Simulation summary

MoPd7Rh (Fmm2); MACE-MPA-0 (machine-learned potential); average volume per atom: 15.2 Å^3/atom
8H-SiC (P63mc), Se substituting for C (site 4 of 4), 12.5% Se; DFT (r2SCAN); mean distance between the dopant and its 4 nearest neighbours: 2.877 Å; relative variation of the volume per atom: 15.61 %
HfPtNiZn (I-4m2), (100) surface, 9.9 Å film; DFT (LDA); density of states N(E) averaged over approximately E_F ± 0.2 eV: 0.658 states/eV per atom
tetragonal AgIn₄ (I4/mmm, #139), v_Ag[0], supercell size: 25 atoms; DFT (PBEsol) (remark: doubtful); density of states N(E) averaged over approximately E_F ± 0.4 eV: 0.406 states/eV per atom
trigonal Mn₂ZnO₆ (P3̄1m, #162); DFT (r2SCAN) (remark: without LO-TO splitting); maximum zone-center phonon frequency (no LO-TO splitting): 653 cm-1
tetragonal HfZr₄Ag (P4/mmm, #123), (110) surface plane, 4.4 Å thick layer; hybrid DFT (HSE06) (remark: doubtful: it includes the strain energy of another functional's geometry); surface energy σ: 1.47 J m-2
orthorhombic Ca₆Pt₅Au (Immm, #71), (001) surface plane, 22.0 Å thick layer; optPBE-vdW (remark: doubtful: it includes the strain energy of another functional's geometry); surface energy σ: 0.91 J m-2
monoclinic Zr₃FeCu (C2/m, #12), (100) surface plane, 7.8 Å thick layer; DFT (LDA); E_vac − E_F: 3.21 eV
monoclinic Pt₅PdSe₁₂ (C2/m, #12); DFT (LDA); density of states N(E) averaged over approximately E_F ± 0.4 eV: 0.256 states/eV per atom
orthorhombic BaIrIn₂ (Cmcm, #63), (110) surface plane, 4.1 Å thick layer; DFT (LDA); calculated VBM–CBM gap: 0.00 eV
orthorhombic LuNiGa₂ (Cmcm, #63); DFT (r2SCAN); average volume per atom: 16.2 Å^3/atom
hexagonal Zr₄InC₂S (P6̄m2, #187); hybrid DFT (HSE06); calculated VBM–CBM gap: 0.00 eV
tetragonal Ta₂NbCr₅N₄ (P4mm, #99), v_N[0] (next to 5 Cr and 1 Ta), supercell size: 48 atoms; DFT (PBEsol) (remark: doubtful); avg. 1NN radial relaxation around the defect (+ outward, − inward): -0.007 Å; maximum displacement of a host atom from its unrelaxed position: 0.145 Å
hexagonal MgAg₃ (P6₃/mmc, #194); PET-OMat-S (machine-learned potential); average volume per atom: 18.0 Å^3/atom [experiment: MgAg3 (Pm-3m): volume = 17.34 Å³/atom (diffraction)]
tetragonal SrCaIr₂Si₂ (P4mm, #99); HISS; density of states N(E) averaged over approximately E_F ± 0.4 eV: 0.378 states/eV per atom
orthorhombic TaV₂Ge₆ (C222, #21), (001) surface plane, 13.2 Å thick layer; DFT (PBEsol); calculated VBM–CBM gap: 0.00 eV
monoclinic HgZn₇SeTe₇ (Pm, #6), v_Te[0] (site 2 of 7), relative to the pure elements, supercell of 32 atoms; r²SCAN+D3(BJ); defect formation enthalpy ΔH_f: 3.37 eV
monoclinic In₂MnNiO₆ (P2₁/c, #14), (010) surface plane, 8.0 Å thick layer; HSEsol; magnetic moment per atom: 0.50 μB/atom
tetragonal LaSnSe (I4/mmm, #139), (100) surface plane, 4.2 Å thick layer; hybrid DFT (HSE06); calculated VBM–CBM gap: 0.00 eV
rhombohedral zirconium disulfide (ZrS₂) (R3̄m, #166), sheet, 3L; rVV10; EA: 5.53 eV
Ca3AlO (Pm-3m), Ta substituting for Ca, 1 in 24; DFT (r2SCAN) (remark: doubtful); density of states N(E) averaged over approximately E_F ± 0.4 eV: 0.414 states/eV per atom
trigonal Zr₆CuGa₂ (P31m, #157), Ge_Ga, substituted fraction x = 1/12; DFT (LDA) (remark: doubtful: it includes the strain energy of another functional's geometry); energy of substitution: -0.71 eV
ThCr2Si2-type BaRh₂As₂ (I4/mmm, #139), (101) surface plane, 3.8 Å thick layer; DFT (r2SCAN); surface energy σ: 1.00 J m-2
cubic Hf₄SiGe₃ (Pm3̄m, #221); DFT (PBEsol); average volume per atom: 19.3 Å^3/atom
orthorhombic Lu₅Ga₃O (Fmmm, #69), v_Lu[0] (4-fold site), relative to the pure elements, supercell of 36 atoms; rev-vdW-DF2 (remark: doubtful: it includes the strain energy of another functional's geometry); defect formation enthalpy ΔH_f: 2.34 eV
hexagonal CuIn (P6₃/mmc, #194), Bᵢ[0], supercell size: 24 atoms; optB88-vdW (remark: doubtful); density of states N(E) averaged over approximately E_F ± 0.4 eV: 0.337 states/eV per atom
tetragonal BiAlO₃ (P4mm, #99), Hg_Al, substituted fraction x = 1/8; GAM (remark: doubtful: the moment doesn't fit the electron count, so bands are partly filled on this k-mesh); net spin magnetization integrated over the cell: 0.601 μB; largest local magnetic moment (spin contribution): 0.055 μB
magnesium aluminate spinel (Fd3̄m, #227); GW (G0W0@r²SCAN); calculated widest DOS gap near the Fermi level E_F: 8.161 eV; calculated HOMO-LUMO energy gap ΔE_HL: 8.161 eV
rhombohedral holmium oxyfluoride (HoOF) (R3̄m, #166), (101̄1) surface plane, 6.4 Å thick layer; DFT (PBEsol); EA: 5.34 eV
monoclinic Ge₂Si₃C₂ (Cm, #8), v_Ge[0] (site 3 of 4), relative to the pure elements, supercell of 42 atoms; PET-OMat-S (machine-learned potential); defect formation enthalpy ΔH_f: 4.13 eV
HfZrNb2S8 (C2/m), P substituting for S (site 1 of 4), 1 in 16; r²SCAN+rVV10; density of states N(E) averaged over approximately E_F ± 0.4 eV: 0.341 states/eV per atom
trigonal sodium bismuthide (Na₃Bi) (P3̄c1, #165), Ge_Bi, substituted fraction x = 1/6; AM05; net spin magnetization integrated over the cell: 1.004 μB